Calculated properties

rhombohedral Bi₂CdS₄ in R3̄m (+0.75% uniaxial strain along [1-100]) was studied in HSE06+D3, where its calculated band gap equals 1.66 eV.

triclinic As₆Ge₃Mg₄P₂Si in P1 (-1.5% uniaxial strain along [001]) was studied in EV93, where its calculated band gap equals 1.64 eV.

Within HSE06, tetragonal Mn₈Sn in I4/mmm is found to have a calculated band gap of 0.00 eV.

famatinite Cu₃S₄Sb was studied in HSE06 (remark: doubtful), where its calculated band gap equals 0.47 eV. Experimentally, Cu3S4Sb (I-42m) has a band gap of 0.74 eV (famatinite, 298 K).

Within sX-LDA, orthorhombic CdMgO₄Sn₂ in Pmm2 is found to have a calculated band gap of 0.54 eV.

Within LAK, 3R-silver gallate (-0.8% uniaxial strain along [0001]) is found to have a calculated band gap of 1.22 eV. As measured, unstrained AgGaO2 (3-layer polytype, R-3m) has a band gap of 2.5 eV (powder, diffuse reflectance).

monoclinic Ge₂Na₂Se₅ in P2₁/c was studied in HSE06, where its calculated band gap equals 2.77 eV.

tetragonal CrRh₂Sn in I4/mmm was studied in MS0, where its calculated band gap equals 0.00 eV.

Within optB86b-vdW, tetragonal AlNaSe₂ in I4̄2d (-0.8% uniaxial strain along [110]) is found to have a calculated band gap of 2.69 eV.

rhombohedral Cu₄Sn in R3̄m was studied in PBEsol+SOC, where its calculated band gap equals 0.00 eV.

Within HSE06@PBE, tetragonal AlAs₅Ga₄ in I4̄ (+0.5% biaxial strain in the (001) plane) is found to have a calculated band gap of 1.45 eV. Experiment gives Al0.2Ga0.8As (alloy, F-43m) a band gap of 1.7 eV (film, host layers of quantum well solar cell).

Within HSE12s, monoclinic zirconium triselenide in P2₁/m is found to have a calculated band gap of 1.13 eV. Experiment gives ZrSe3 (P21/m) an optical gap of 1.25 eV (ZrSe3 type).